According to DFT-HSE06, Zr2NbSb (P4/mmm) has a calculated band gap of 0.00 eV.
According to revTPSS, InGa3PNBi2 (Pmm2) (remark: doubtful: it includes the strain energy of another functional's geometry) has an energy of formation of 0.01 eV per atom.
At the r²SCAN+rVV10 level, SnAsS3 (R-3) (on the lattice of SnPS3) shows a calculated smallest direct gap of 1.073 eV.
At the DFT-PBEsol level, Ta (Fm-3m) shows a volume of 18.2 Å³ per atom. Experiment gives Ta (P-421m) a volume of 18.34 Å³/atom (diffraction).
According to DFT-PBEsol, PdAl2Br4Cl2 (I4/mmm) has a calculated band gap of 0.00 eV.
According to DFT-PBEsol, Mn5Pt (P-62m) (on the lattice of Mn5Ni) has a bulk modulus of 436 GPa.
According to PET-OMAD-S (machine-learned potential), Ru2CoAgAl6 (Amm2) has a volume of 13.7 Å³ per atom.
At the HISS level, Fe3Sn (P63/mmc) (+0.5% uniaxial strain along [1-100]) shows a calculated band gap of 0.00 eV.
According to DFT-HSE06, Ag7In (Fmmm) has an energy of formation of -0.04 eV per atom.
At the r²SCAN+D3(BJ) level, C26H26S2 (P-1) (at 4 GPa) shows a lowest optical phonon at the zone centre (negative if imaginary) of 83.27 cm⁻¹.
At the LAK level, CoCu (R-3m) (at 10 GPa) shows a density of states within about 0.2 eV of the Fermi level of 0.438 states/eV per atom, a mean Fermi velocity of 5.828 10⁵ m/s, a spin polarisation near the Fermi level of -43.15 % and a largest spin moment on one atom of 1.926 μB.
At the DFT-r2SCAN level, CuAg (Pmma) (on the lattice of AgAu) shows a reflectance at 589 nm of 74.15 %, a refractive index at 589 nm of 0.873, an extinction coefficient at 589 nm of 3.162, a refractive index at 193 nm of 0.919 and an extinction coefficient at 193 nm of 1.200.
According to TASK, ReCl6 (P-31m) (+2% biaxial strain in the (0001) plane) has a net moment of 0.14 μB per atom.
According to SevenNet-l3i5 (machine-learned potential), TiCrN (P4/nmm) has an energy of formation of -1.14 eV per atom.
According to DFT-PBEsol, Chevrel-phase Mo3S4 has a volume of 18.7 Å³ per atom. When Mo3S4 (R-3) is measured, the volume is 18.99 Å³/atom (diffraction).
According to Stillinger-Weber (force field), Hg4S2SeTe (P3m1) has an elastic constant C44 of 17.50 GPa, a Poisson's ratio (Hill average) of 0.352, a longitudinal speed of sound in a polycrystal of 3.126 km/s, a transverse speed of sound in a polycrystal of 1.495 km/s and an elastic Debye temperature of 165.3 K.